compound  symmetry  case  functional  remark  result  measured
PbSn4Te5  C2/m  neutral Pb interstitial, 30-atom cell, from the pure elements  PBEsol  -  formation energy 2.0 eV  -
tetragonal SnAlMg₄  No. 123  -  r2SCAN  -  a-axis lattice constant 4.709 Å; c 6.739 Å  -
TiHfS₄  -  2D sheet  r2SCAN  -  a-axis lattice constant 3.544 Å; b 6.136 Å; separation of the outermost nuclei along the surface normal 2.868 Å  -
hexagonal perovskite barium nickelate  -  Cr atom occupying a Ni lattice site (CrNi), 1 out of 6  PBEsol  -  net spin magnetisation per cell 2 Bohr magnetons; largest local spin magnetic moment μ_spin 1.396 Bohr magnetons  -
tetragonal BiLaTe  No. 129  I atom occupying a Te lattice site (ITe), 1 out of 8  LDA  doubtful  energy of substitution -0.9 eV  -
La2PtPd2  Immm  -  PBEsol  -  volume 22 Å³ per atom  -
rhombohedral YLaPS  No. 160  -  PBEsol  -  bulk elastic modulus 89 GPa  -
orthorhombic HgCd₃S₃Te  No. 25  P atom occupying a S lattice site (PS) (site 2 of 3), 1 out of 12  PBEsol  doubtful: the k-mesh, or the interpolation on it, may be too coarse  net spin magnetisation per cell 0.332 Bohr magnetons; largest local spin magnetic moment μ_spin 0.054 Bohr magnetons  -
orthorhombic ZnTi₂Ge₃ (010)  No. 38  film thickness 5.5 Å  SG4  doubtful: the cells may differ in a second way, such as a distortion that only some of them made, so their differences needn't come from the stated change  work function Φ 4.4 eV  -
monoclinic VNaF₄  No. 14  -  B3LYP  -  calculated E_LUMO − E_HOMO 3.248 eV; largest local spin magnetic moment μ_spin 1.611 Bohr magnetons  -
cubic Ni₄PtMo  No. 216  neutral Pt vacancy (VPt), 24-atom supercell, referenced to the pure elements  MACE-MPA-0 (machine-learned potential)  -  formation energy 2.9 eV  -
tetragonal AlHf₈ (001)  No. 139  film thickness 6.4 Å  optB88-vdW  doubtful: it includes the strain energy of another functional's geometry  γ_surf 1.9 J/m2  -
D019 Ir₃W  -  -  r2SCAN  -  a-axis lattice constant 5.506 Å; c 4.400 Å  a = 5.499, c = 4.394 Å (powder, time-of-flight neutron diffraction)
Ir5InAl4  P4/mmm  Cd substituting for In, 1 in 4  r2SCAN+SOC  -  mean density of states in a window of roughly ±0.4 eV centred on E_F 0.212 states/eV per atom  -
tetragonal Ni₂CoTa (100)  No. 119  film thickness 3.6 Å  r2SCAN  -  mean density of states in a window of roughly ±0.2 eV centred on E_F 1.254 states/eV per atom  -
rhombohedral NbSc₆O₁₂  No. 148  neutral O self-interstitial (Oᵢ), periodic cell with 38 atoms  HSE06  -  mean density of states in a window of roughly ±0.4 eV centred on E_F 0.217 states/eV per atom  -